| compound | space group | system | theory | remark | result | lab value |
|---|---|---|---|---|---|---|
| ordered Sn₀.₂₅Si₀.₇₅O₂ | No. 12 | ε_biax = +1% in the (100) plane | HSE06@PBE | - | theoretical E_g 5.27 eV | - |
| ordered Si₀.₅Ge₀.₅ | No. 187 | - | DFT (LDA) | - | Hill shear modulus 57.63 GPa; Young's modulus E in the Hill approximation 141.1 GPa; stiffness matrix element C11 169.7 GPa; stiffness matrix element C12 54.34 GPa; stiffness matrix element C13 30.03 GPa; stiffness matrix element C33 200.3 GPa | - |
| Ir2B3 | C2/m | +1.5% uniaxial strain along [001] | DFT (LDA) | - | density of states within about 0.2 eV of the Fermi energy 0.312 states/eV per atom | - |
| Mo₃P (trimolybdenum phosphide) | No. 121 | +0.8% uniaxial deformation along [100] | MACE-MPA-0 (machine-learned potential) | - | mean atomic volume 14.3 Å³ per atom | unstrained Mo3P (I-42m): volume = 14.46 Å³/atom (173 K, diffraction) |
| AlBP₂ | - | 2D form | PBE0@PBE | - | theoretical E_g 3.01 eV | - |
| HfSn₂SiO₈ | No. 3 | - | DFT (r2SCAN) | - | crystal density 7.298 g/cm^3; mean nearest-neighbour distance 1.896 angstrom; a 4.625 angstrom; b-axis lattice constant 5.571 angstrom; unit-cell parameter c 5.052 angstrom; lattice angle β of the conventional cell 91.10 deg | - |
| Al3P2As | P3m1 | - | GW (G0W0 from PBE) | - | theoretical E_g 1.99 eV | - |
| Ca₂Pd₂Ge (calcium palladium germanide) | No. 43 | ε_biax = -0.5% in the (100) plane | CHGNet 0.3.0 (machine-learned potential) | - | total energy per atom referenced to zero strain 0.173 meV atom⁻¹; average in-plane stress (tensile positive) -0.263 GPa | - |
| Ba₃Ti₂SnO₉ (barium titanium tin oxide) | No. 25 | +1.6% uniaxial deformation along [100] | DFT (PBE) | - | mean atomic volume 14.0 Å³ per atom | - |
| rock-salt terbium monoselenide | - | - | hybrid DFT (HSE06) | - | largest local magnetic moment (spin contribution) 5.923 μB | ordered moment = 7.5 μB (for Tb, 4.2 K) |
| ScGe₂SbTe₅ | No. 156 | - | rev-vdW-DF2 | - | mean atomic volume 29.2 Å³ per atom | - |
| ordered Cd₀.₇₅Zn₀.₂₅S₀.₇₅Se₀.₂₅ | No. 6 | under uniaxial strain of +2.25% in the [010] direction, other dimensions fixed | hybrid DFT (HSE06) | - | theoretical lowest direct band-gap energy E_dir 2.175 eV | - |
| ε-iron monosilicide | - | ε_biax = -2% in the (111) plane | DFT (r2SCAN) | - | total energy per atom referenced to zero strain 15.47 meV atom⁻¹; average in-plane stress (tensile positive) -11.87 GPa | - |
| intermetallic CoPd | No. 166 | at a pressure of 6 GPa | MEAM (force field) | - | mean atomic volume 12.9 Å³ per atom | - |
| ZrS₂ (zirconium disulfide) | No. 227 | - | HSE06@PBE | - | theoretical lowest direct band-gap energy E_dir 1.323 eV | - |
| GeSi₃C₃Sn | No. 156 | - | GFN1-xTB (tight binding) | - | density of states within about 0.2 eV of the Fermi energy 0.344 states/eV per atom; stiffness matrix element C11 270.7 GPa; stiffness matrix element C12 120.3 GPa; stiffness matrix element C13 28.87 GPa; stiffness matrix element C33 96.56 GPa; stiffness matrix element C44 -81.99 GPa | - |
| Zr₅CN₄ | No. 166 | - | PET-OMat-S (machine-learned potential) | - | formation energy from the elements -1.66 eV/atom | - |
| ReTe₂ (rhenium ditelluride) | No. 164 | - | SevenNet-l3i5 (machine-learned potential) | doubtful: it includes the strain energy of another functional's geometry | total energy per atom referenced to the 2H (trigonal prismatic) polymorph -63.25 meV atom⁻¹ | - |
| ordered In₀.₂Ga₀.₈P | No. 160 | at a pressure of 0.5 GPa | DFT (PBE) | - | conduction-band effective mass 0.08 m0 | - |
| t-selenium | - | - | PBE+D3(BJ) | - | lowest zone-center optical phonon frequency (negative if imaginary) 125.8 cm⁻¹ | - |
| cotunnite (PbCl2) | Pnma | +3% biaxial strain in the (001) plane | PET-OMat-S (machine-learned potential) | - | mean atomic volume 29.0 Å³ per atom | unstrained PbCl2 (Pnma): volume = 25.91 Å³/atom (diffraction) |
| B4P2AsSb | Pmm2 | +1% uniaxial strain along [001] | PBEsol0 | - | theoretical lowest direct band-gap energy E_dir 2.174 eV | - |
| intermetallic Mo₂RuCu | No. 99 | lattice parameters set to Ti₂RuCu values | DFT (PBEsol) | - | (ρλ)_ab 9.561 10⁻¹⁶ Ω m²; ρ_0λ along c 10.33 10⁻¹⁶ Ω m² | - |
| Pb₂FeCoO₆ (lead iron cobalt oxide) | No. 225 | at a pressure of 4 GPa | DFT (LDA) | - | theoretical E_g 0.00 eV | - |